First-principles data

KCu2(SO4)2(OH)2 [No. 12] by r2SCAN → V/N 11 Å³ per atom
Sc6FeIr5 [No. 71] by r2SCAN → V/N 17 Å³ per atom
Rb2TcS3 [No. 12] by r2SCAN+rVV10 → V/N 30 Å³ per atom
Tl2MgPaSe4 [No. 10] by r2SCAN+rVV10 → V/N 28 Å³ per atom
Ca8AgZn2 [No. 12] by r2SCAN → V/N 32 Å³ per atom
BaLa2Ru [No. 166] by r2SCAN → V/N 40 Å³ per atom
SbTeI [No. 12] by revTPSS → V/N 36 Å³ per atom; vs experiment: volume = 34.63 Å³/atom (diffraction)
Sr6PtAs2N [No. 14] by r2SCAN+rVV10 → V/N 29 Å³ per atom